Task: estimate the r2SCAN result for AlAs₂B₄P₂Sb [No. 44].
Answer: E_form -0.07 eV/atom

Task: estimate the rev-vdW-DF2 result for the (100) surface of Mg2ZnN2 [C2/m] (4.6 Å film).
Answer: computed energy gap 0.00 eV

Q: What does HSE06 give for AgAlIn₄Se₈ [No. 111]?
A: The computed max. energy gap near EF is 1.341 eV and the computed energy of the lowest unoccupied state relative to the highest occupied state is 1.341 eV.

Q: What does HISS give for the Ga₂HfNb₂(100) surface [No. 127] (7.0 Å film)?
A: The work function φ is 4.07 eV.

Q: What does PBEsol give for a (101) slab of AuIrSn₄ (about 11 Å thick ({111} on the underlying cubic axes))?
A: The lattice parameter along the a axis is 4.571 Å, the unit cell dimension b is 7.999 Å, the mean distance to the closest neighbouring atom is 2.744 Å and the geometric thickness (center to center of the outermost atoms) is 9.460 Å.

Q: What does r2SCAN give for AgO₂PS₂Zn [No. 5]?
A: The E_form is -1.11 eV/atom.

Q: What does HSE06 give for Sc2InS [R-3m]?
A: The average DOS within approximately ±0.2 eV of the Fermi level is 0.390 states/eV per atom and the Fermi velocity averaged over the Fermi surface is 5.375 10⁵ m/s.

Q: What does r2SCAN give for the neutral Sb vacancy (site 3 of 3) in a sheet of BiSb₃SeTe₅ (20-atom cell, from the pure elements) (remark: doubtful: it includes the strain energy of another functional's geometry)?
A: The formation energy is 1.67 eV.

Task: estimate the r2SCAN+rVV10 result for the CrRu₃(112̄0) surface [No. 187] (5.3 Å film).
Answer: γ_surf 3.54 J m⁻²

Q: What does r2SCAN give for Hf substituting for Sc (site 3 of 4) in Sc5Ga3 [C2/m] (1 in 20)?
A: The lattice parameter along the a axis is 8.039 Å, the unit cell dimension b is 13.91 Å, the unit-cell parameter c is 5.945 Å, the mean dopant-site bond length (CN = 15) is 3.294 Å and the relative variation of the volume per atom is -0.526 %.

Task: estimate the PBEsol result for La₃Mo₂N₆W [No. 12] (remark: doubtful: it relaxed to a cell whose proportions differ from the given one's by over 8%).
Answer: compression modulus 198 GPa

Task: estimate the HSE06 result for Nb₄Ru₅Zn [No. 123].
Answer: average DOS within approximately ±0.2 eV of the Fermi level 0.632 states/eV per atom

Q: What does r2SCAN give for B1 cesium chloride?
A: The mean atomic volume is 43.1 Å3/atom.
In the lab, it shows a volume of 43.24 Å³/atom (diffraction).

Q: What does r2SCAN give for the Mg₃Pt₇(100) surface [No. 12] (13.9 Å film)?
A: The mean distance to the closest neighbouring atom is 2.696 Å, the extent of the slab's atomic coordinates along the surface normal is 12.44 Å and the separation of the closest pair of atoms is 2.630 Å.

Q: What does PBEsol give for the (10-10) surface of MgNi [P63/mmc] (4.3 Å film)?
A: The computed energy gap is 0.00 eV.

Q: What does r2SCAN give for neutral N on the C site (next to 3 Hf and 3 V) in C₂Hf₅N₄V [No. 156] (48-atom cell) (remark: doubtful)?
A: The degree of spin polarisation around EF is -0.22 %, the net μ_spin per cell is 1.141 Bohr magnetons and the max. atomic spin moment ms is 1.457 Bohr magnetons.

Task: estimate the MACE-MPA-0 (machine-learned potential) result for Ag replacing Pd in PdRh₂ [No. 164] (1 in 9).
Answer: substitution energy 0.41 eV

Task: estimate the r2SCAN result for AlGdNi [No. 189] (remark: doubtful: it includes the strain energy of another functional's geometry).
Answer: E_form -0.55 eV/atom

Q: What does r2SCAN give for the neutral Ni vacancy (site 1 of 5) in Ni₇Sn₈ [No. 10] (30-atom cell, Ni-rich)?
A: The formation energy is 0.39 eV.

Task: estimate the DD-PBE0 result for rutile tin dioxide [No. 136].
Answer: computed max. energy gap near EF 3.610 eV and computed energy of the lowest unoccupied state relative to the highest occupied state 3.610 eV
Experimentally, SnO2 (P42/mnm) has a band gap of 3.6 eV (n-type).

Q: What does HSE06 give for I substituting for Te (site 3 of 4) in Cd2ZnSeTe2 [P3m1] (1 in 16) (remark: doubtful: it includes the strain energy of another functional's geometry)?
A: The substitution energy is 1.04 eV.

Q: What does mBEEF give for the (100) surface of BaAg2Al2 [I4/mmm] (8.9 Å film)?
A: The computed energy gap is 0.00 eV.

Task: estimate the HISS result for the FrO₂Y(112̄0) surface [No. 194] (7.1 Å film).
Answer: electron affinity χ 0.84 eV

Task: estimate the PBEsol result for Se₈SiTa₄ [No. 216].
Answer: lowest q = 0 optical phonon frequency ν_opt (minus sign if imaginary) -87.85 cm^-1